{"formula": "SnMoS₄", "sg": "Cm, No. 8", "xc": "optB88-vdW", "volume [Å³ per atom]": 21}
{"formula": "CaPtGa2Sn", "sg": "Fmm2", "xc": "r²SCAN", "volume [Å³ per atom]": 21}
{"formula": "Hg₂SeTe", "sg": "P3m1, No. 156", "xc": "r²SCAN", "volume [Å³ per atom]": 33}
{"formula": "LaRuBiO₆", "sg": "P312, No. 149", "xc": "HSE06", "volume [Å³ per atom]": 15}
{"formula": "Heusler TiCu₂Al", "xc": "LDA", "volume [Å³ per atom]": 13, "measured": "volume = 13.66 Å³/atom (diffraction)"}
{"formula": "Al₂PN", "sg": "P4̄m2, No. 115", "xc": "LAK", "volume [Å³ per atom]": 15}
{"formula": "Sn₂S", "sg": "P6₃/mmc, No. 194", "xc": "r²SCAN", "volume [Å³ per atom]": 24}
{"formula": "MgZnGeSiP₄", "sg": "I4̄, No. 82", "xc": "r2SCAN+D3(BJ)-ATM", "volume [Å³ per atom]": 20}
{"formula": "AgCu2Al", "sg": "P-6m2", "xc": "GGA-PBEsol", "volume [Å³ per atom]": 14}
{"formula": "Li₃PS₃", "sg": "R3m, No. 160", "xc": "HSE06", "volume [Å³ per atom]": 18}
{"formula": "BaLaZn₂Si₂", "sg": "P3̄m1, No. 164", "xc": "SevenNet-l3i5 (machine-learned potential)", "volume [Å³ per atom]": 25}
{"formula": "Cd₂SnPbGe₂P₂As₂", "sg": "P1, No. 1", "case": "-0.8% biaxial strain in the (100) plane", "xc": "GGA-PBEsol", "volume [Å³ per atom]": 24}
{"formula": "CsRbLi₂Se₂", "sg": "P4mm, No. 99", "xc": "mBEEF", "volume [Å³ per atom]": 28}
{"formula": "Sc₂SnSe₄", "sg": "C2/m, No. 12", "xc": "PET-OMAD-S (machine-learned potential)", "volume [Å³ per atom]": 26}
{"formula": "spinel ZnV₂O₄", "xc": "PET-OMat-S (machine-learned potential)", "remark": "not the ground state", "volume [Å³ per atom]": 11, "measured": "volume = 10.62 Å³/atom (diffraction)"}
{"formula": "NaLi2Zr3Rh3Sn3", "sg": "Imm2", "case": "at 9 GPa", "xc": "PET-MAD-S 1.6+D3(BJ) (machine-learned potential)", "volume [Å³ per atom]": 16}